Simulation summary

- ordered In0.125Ga0.875Sb (F-43m, No. 216): DFT-HSE06 computed band gap 0.62 eV
- NiInHfTe2 (Pmna, No. 53): DFT-r2SCAN computed band gap 0.00 eV
- Ba3TiO4(O2) (I4/mcm): DFT-HSE06 computed band gap 4.52 eV
- SrCdPF (P4/nmm, No. 129): DFT-HSE06 computed band gap 2.08 eV
- Nb14CoB30 (P6/mmm, No. 191): DFT-r2SCAN computed band gap 0.00 eV
- AlSnTaO6 (P4_2nm, No. 102): DFT-HSE06 computed band gap 3.95 eV
- Rb4SeS (P4/mmm): rev-vdW-DF2 computed band gap 1.69 eV
- silver chromium diselenide (AgCrSe2) (R3m, No. 160): r2SCANh computed band gap 1.32 eV [measured: band gap 0.5 eV (ordered layered phase, single crystal, optical conductivity from reflectivity)]
- CaGa2O4 (P21/c): DFT-HSE06 computed band gap 4.88 eV
- Zn3BeTe4 (R3m): DD-r2SCANH with spin-orbit coupling computed band gap 2.67 eV
- In2VO4(AsO4) (Amm2): DFT-HSE06 computed band gap 4.22 eV
- BiAs3O6 (P4332): DFT-r2SCAN computed band gap 3.75 eV
- InGaS2 (P21/m): DFT-HSE06 computed band gap 2.12 eV
- arsenic dioxide (AsO2) (Pnma, No. 62): DFT-HSE06 computed band gap 5.53 eV
- BaHf(BO3)2 (R-3, No. 148): DFT-HSE06 computed band gap 6.59 eV
- BaSr4O5 (I4/m): DFT-HSE06 computed band gap 4.05 eV